[SCAN] Sc2NS (space group No. 166): density of states within about 0.4 eV of the Fermi level = 0.320 states/eV per atom
[AM05] Sn2Ge7Si (space group Cm): formation energy = 0.0 eV/atom
[PBEsol] Hf3Zr (space group Cmmm): density of states within about 0.2 eV of the Fermi level = 1.438 states/eV per atom, mean Fermi velocity = 4.460 10⁵ m/s, shear modulus (Hill average) = 42.16 GPa, Young's modulus (Hill average) = 111.6 GPa, Drude plasma energy (mean over directions) = 6.460 eV, resistivity times mean free path, ρλ (mean over directions) = 6.030 10⁻¹⁶ Ω m²
[PBEsol] Ca3AlO (calcium aluminum oxide) (space group No. 221), +1% uniaxial strain along [110], other dimensions held: lowest optical phonon at the zone centre (negative if imaginary) = 145.9 cm⁻¹
[PBEsol] Nb3C2 (niobium carbide) (space group No. 127): formation energy = -0.3 eV/atom
[PBEsol] LiAg3I4 (lithium silver iodide) (space group No. 121), +2% biaxial strain in the (001) plane: lowest optical phonon at the zone centre (negative if imaginary) = 28.13 cm⁻¹, mean electronic relative permittivity = 4.777, long-wavelength refractive index (mean over directions) = 2.186, birefringence (extraordinary less ordinary index) = -0.035
[r²SCAN] LaLuCu2O2Te2 (space group No. 99): formation energy = -2.0 eV/atom
[HSE06] MgSnSSe (space group C2/m): formation energy = -0.9 eV/atom
[PBEsol] AlScIn2N4 (space group C2/m): formation energy = -0.7 eV/atom
[MEAM (force field)] Ag, -1% uniaxial strain along [110]: energy relative to the unstrained cell = 0.524 meV/atom, uniaxial stress, positive in tension = -1.023 GPa
[HSE06] RbGaF3 (rubidium gallium fluoride) (space group No. 2): calculated band gap = 6.3 eV
[SevenNet-0 (machine-learned potential)] Rh-Cu-Ga compound RhCu2Ga (space group No. 123): volume = 13 Å³/atom
[HSE06] GaNbO4 (gallium niobium oxide) (space group No. 63), on the lattice of LuNbO4: calculated smallest direct gap = 4.574 eV
[r²SCAN] RbKPdBr4 (space group Pmmm): electron effective mass = 0.88 m_e
[HSE06] LiO (lithium oxide) (space group No. 136), +1.6% uniaxial strain along [100], other dimensions held (remark: without LO-TO splitting): highest zone-center phonon = 938 cm-1 [expt.: unstrained LiO (P63/mmc): highest zone-centre phonon 790 cm⁻¹ (powder, Raman)]
[optPBE-vdW] Sr-Mg-Au-Al compound SrMgAu2Al2 (space group No. 164): density of states within about 0.2 eV of the Fermi level = 0.362 states/eV per atom
[HISS] ordered In0.6Al0.4P (space group No. 119), +2% biaxial strain in the (001) plane, other dimensions held: calculated smallest direct gap = 2.303 eV [expt.: In0.6Al0.4P (alloy, P63mc): band gap 2.23 eV (nanostructure, 300 K, photoluminescence)]
[r2SCAN+rVV10] AgSnSb (space group F-43m), +2.25% uniaxial strain along [001], other dimensions held: energy relative to the unstrained cell = 3.711 meV/atom, uniaxial stress, positive in tension = 1.971 GPa
[r²SCAN] AgGaSi5 (silver gallium silicide) (space group No. 123): volume = 17 Å³/atom
[LDA] Mn-Rh compound Mn3Rh (space group No. 221): calculated band gap = 0.0 eV
[PBEsol] Au3In (space group Pmmn), at 3 GPa: volume = 18 Å³/atom [expt.: Au3In (Pmmn) at ambient pressure: volume 17.98 Å³/atom (diffraction)]
[HSE06] In3Ga3AlAs7 (indium gallium aluminum arsenide) (space group No. 160), on the lattice of In3Ga3AlP7: calculated smallest direct gap = 1.340 eV
[PET-OMat-S (machine-learned potential)] Lu2Zn2Al4SiGe (space group No. 38): bulk modulus = 78 GPa
[r²SCAN] monoclinic AlNbO4, +3% uniaxial strain along [010]: volume = 12 Å³/atom